Calculations on orthorhombic Mn6NbTa2V3 (Cmmm) (+3% biaxial strain in the (010) plane, other dimensions held) with r2SCAN (remark: without LO-TO splitting) yield a highest zone-center phonon of 319 cm-1.
Calculations on orthorhombic B2GaInN4 (Amm2) with r2SCAN (remark: without LO-TO splitting) yield a highest zone-center phonon of 944 cm-1.
Calculations on gamma-InSe (-1.2% biaxial strain in the (0001) plane) with rev-vdW-DF2 (remark: without LO-TO splitting) yield a highest zone-center phonon of 222 cm-1. In the lab, unstrained InSe (gamma (layered), R3m) shows a highest zone-centre phonon of 227 cm⁻¹ (Raman).
Calculations on tetragonal GeO2 (-1.5% biaxial strain in the (110) plane) with PBEsol (remark: without LO-TO splitting) yield a highest zone-center phonon of 852 cm-1. When unstrained GeO2 (rutile, P42/mnm) is measured, the highest zone-centre phonon is 870 cm⁻¹ (single crystal, nonpolarized backscattering Raman).
Calculations on orthorhombic Co2PbSn3 (Fmm2) (at 8 GPa) with HSE06 (remark: without LO-TO splitting) yield a highest zone-center phonon of 252 cm-1.
Calculations on tetragonal AlRbTe2 (I4/mcm) with SG4 (remark: without LO-TO splitting) yield a highest zone-center phonon of 337 cm-1.
Calculations on orthorhombic PtRu7 (Fmm2) with PBEsol (remark: without LO-TO splitting) yield a highest zone-center phonon of 258 cm-1.
Calculations on orthorhombic GeSi7Sn2 (Imm2) with r2SCAN (remark: without LO-TO splitting) yield a highest zone-center phonon of 475 cm-1.
Calculations on cubic InSnZn2 (Fm-3m) with PET-OMAD-S (machine-learned potential) (remark: without LO-TO splitting) yield a highest zone-center phonon of 101 cm-1.
With r2SCAN, we obtain for pyrite-type RuS2 (at 6 GPa) (remark: without LO-TO splitting) a highest zone-center phonon of 449 cm-1.
Calculations on cubic Ca3InO (Pm-3m) with MACE-MPA-0 (machine-learned potential) (remark: without LO-TO splitting) yield a highest zone-center phonon of 250 cm-1.
With PET-MAD-S 1.6 (machine-learned potential), we obtain for Ti2Cr (Cmcm) (remark: without LO-TO splitting) a highest zone-center phonon of 272 cm-1.
With PBEsol, we obtain for Hf3BN2 (Immm) (remark: without LO-TO splitting) a highest zone-center phonon of 668 cm-1.
Calculations on tetragonal AgBr2Cl4Fr2Sc (I4/mmm) with r2SCAN (remark: without LO-TO splitting) yield a highest zone-center phonon of 279 cm-1.
With HSE06, we obtain for rocksaline MgMoN2 (remark: without LO-TO splitting) a highest zone-center phonon of 820 cm-1.
Calculations on VW (Fd-3m) (+1.5% biaxial strain in the (111) plane) with PET-OMat-S (machine-learned potential) (remark: without LO-TO splitting) yield a highest zone-center phonon of 277 cm-1.
Calculations on hexagonal B6NbV2 (P6/mmm) with PBEsol (remark: without LO-TO splitting) yield a highest zone-center phonon of 992 cm-1.
With PBEsol, we obtain for tetragonal Cu5NiPt2 (I4/mmm) (+2% biaxial strain in the (100) plane, other dimensions held) (remark: without LO-TO splitting) a highest zone-center phonon of 242 cm-1.
With PET-OMAD-S (machine-learned potential), we obtain for tetragonal Al2Ga3N6Sc (P-4m2) (remark: without LO-TO splitting) a highest zone-center phonon of 763 cm-1.
Calculations on cubic AlBa2O6Ta (Fm-3m) (at 8 GPa) with LDA (remark: without LO-TO splitting) yield a highest zone-center phonon of 842 cm-1.
With r2SCAN, we obtain for Be2Cd2STe3 (P-4m2) (remark: without LO-TO splitting) a highest zone-center phonon of 469 cm-1.
Calculations on trigonal AgAlSe2 (P3m1) with PBEsol (remark: without LO-TO splitting) yield a highest zone-center phonon of 360 cm-1.
Calculations on trigonal C6Ta4TiV (P-3m1) with PBEsol (remark: without LO-TO splitting) yield a highest zone-center phonon of 709 cm-1.
With PBEsol, we obtain for trigonal Cd5S2Te4Zn (P3m1) (remark: without LO-TO splitting) a highest zone-center phonon of 302 cm-1.
With PET-MAD-S 1.6 (machine-learned potential), we obtain for tetragonal GaIn4N5 (I-4m2) (on the lattice of ScIn4N5) (remark: without LO-TO splitting) a highest zone-center phonon of 582 cm-1.
Calculations on tetragonal CaSbSr (I4/mmm) (at 4 GPa) with r2SCAN (remark: without LO-TO splitting) yield a highest zone-center phonon of 233 cm-1.
Calculations on hexagonal AlAsHNa (P63mc) (at 6 GPa) with PBE0 (remark: without LO-TO splitting) yield a highest zone-center phonon of 1769 cm-1.
With LDA, we obtain for tetragonal MgRuSc2 (P4/mmm) (on the lattice of MgSc2Zr) (remark: without LO-TO splitting) a highest zone-center phonon of 268 cm-1.
With PBEsol, we obtain for tetragonal Au4Cr (I4/m) (remark: not the ground state; without LO-TO splitting) a highest zone-center phonon of 184 cm-1.
Calculations on tetragonal MgOScY2 (P4/mmm) with HISS (remark: doubtful: it relaxed to a cell whose proportions differ from the given one's by over 8%; without LO-TO splitting) yield a highest zone-center phonon of 486 cm-1.
Calculations on Sr2La2O2S3 (C2/m) with PBEsol (remark: without LO-TO splitting) yield a highest zone-center phonon of 524 cm-1.
With PBEsol, we obtain for FrLaO2 (P63/mmc) (on the lattice of FrYO2) (remark: without LO-TO splitting) a highest zone-center phonon of 484 cm-1.